Computed values

Ho4CSe3 (Cmmm) by r2SCAN => volume 21.6 Å³/atom
molybdenum diselenide (MoSe2) (P-6m2) by r²SCAN+rVV10 => volume 22.6 Å³/atom
dicobalt boride (Co2B) (I4/mcm) by r2SCAN => volume 8.6 Å³/atom; vs lab value: volume = 8.85 Å³/atom (diffraction)
Mg2TiS4 (Imma) by rev-vdW-DF2 => volume 20.2 Å³/atom
Zn3HfTi2N6 (P3m1) by PBEsol => volume 10.9 Å³/atom
β-lead dioxide by r2SCAN => volume 14.1 Å³/atom; vs lab value: volume = 13.88 Å³/atom (diffraction)
LiV2O5 (Cmc2_1) by r²SCAN+U => volume 12.5 Å³/atom; vs lab value: LiV2O5 (Cmcm): volume = 12.53 Å³/atom (diffraction)
HgCdS2 (P-4m2) by r²SCAN+rVV10 => volume 25.3 Å³/atom
PdAs2 (C2/c) by HSEsol => volume 19.2 Å³/atom; vs lab value: PdAs2 (Pa-3): volume = 17.81 Å³/atom (diffraction)
Cu2GeO3 (C222_1) by HSE06 => volume 20.0 Å³/atom
Ca2AgNi2V3O12 (I4_1/acd) by r²SCAN+U => volume 11.9 Å³/atom
SrCd3O4 (Pm-3m) by HSE06 => volume 14.0 Å³/atom
BiNi2O4 (Fd-3m) by r2SCAN => volume 11.9 Å³/atom
PSe (P21/c) by r²SCAN+rVV10 => volume 26.4 Å³/atom
Sc6Si10O29 (C2) by r2SCAN => volume 11.5 Å³/atom
titanium dioxide (TiO2) (C2/m) by r2SCAN => volume 12.9 Å³/atom; vs lab value: TiO2 (P42/mnm): volume = 10.38 Å³/atom (diffraction)
AgSi2P3 (Cmc21) by HSE06+D3 => volume 18.7 Å³/atom
RbNaSnSbBr (R3m) by HSE06+D3 => volume 32.0 Å³/atom
La2BiOF (I-4m2) by r2SCAN => volume 22.6 Å³/atom
NiSc4N4 (I4/mmm) by r2SCAN => volume 11.6 Å³/atom
SrCaCo2N2 (P4/mmm) by r2SCAN => volume 16.3 Å³/atom
SnRe2O6 (P-31m) by r2SCAN => volume 10.9 Å³/atom
Sb3Te4 (R-3m) by vdW-DF-cx => volume 31.3 Å³/atom
CsAgF2 (P4/mmm) by r2SCAN => volume 21.3 Å³/atom
Hf2Co (I4/mcm), NSP calculation by r2SCAN => volume 17.8 Å³/atom
K2TlSbTe3 (P2_13) by PBEsol => volume 36.0 Å³/atom
CoFe3Rh8O16 (Cm) by r²SCAN+U => volume 11.2 Å³/atom
tetraphosphorus triselenide (P4Se3) (R3m) by r²SCAN+rVV10 => volume 26.3 Å³/atom
NaCo2As2 (I4/mmm) by r2SCAN => volume 16.9 Å³/atom
Ag4CdSn (F-43m) by r2SCAN => volume 19.9 Å³/atom
GaSO3Cl2F (Cm) by r²SCAN+rVV10 => volume 19.8 Å³/atom
Ti2Nb5B (Cmcm) by r2SCAN => volume 16.1 Å³/atom